Calculated properties

formula, symmetry, experiment, functional, result
ZrSnF6, "R-3, rhombohedral", -, HSE, calculated VBM–CBM gap 5.62 eV
FeAlTeO6, "P-31c, trigonal", -, HSE, net magnetic moment μ 0.00 μB per atom
Cu6AuGe, "P-6m2, hexagonal", -, r²SCAN, B0 152 GPa
LaCuSi, "P6_3/mmc, hexagonal", volume 21.41 Å³/atom (diffraction), r²SCAN, mean atomic volume 21.5 Å3/atom
Ta4BeAl, "P4/mcc, tetragonal", -, r²SCAN, mean atomic volume 15.9 Å3/atom
(311)-oriented Ta4Fe2N surface, "Fd-3m, cubic", -, r²SCAN, surface energy 3.04 J/m2
ordered SnTe0.25Se0.75, "Pm, monoclinic", -, r2SCAN+rVV10, mean atomic volume 28.7 Å3/atom
FeCoP, Pnma, -, revTPSS, max. atomic moment 1.70 μB; magnetization 0.75 T; absolute value of the spin polarization at EF 31 %; energy gain of the FM state over the most stable alternative spin configuration 99 meV per magnetic atom
MnGe2Se4, "C2/m, monoclinic", -, r2SCAN+rVV10, shear modulus 17 GPa; Young's modulus 42 GPa
(110)-oriented LiRuIn2 surface, "Fm-3m, cubic", -, r²SCAN, surface energy 1.01 J/m2
LaBN2, "P-1, triclinic", -, G0W0 with spin-orbit coupling, calculated VBM–CBM gap 3.61 eV
(101)-oriented GaAl2N3 surface, "Cm, monoclinic", -, r²SCAN, χ (semilocal DFT) 2.22 eV; ionisation potential from a semi-local functional 6.13 eV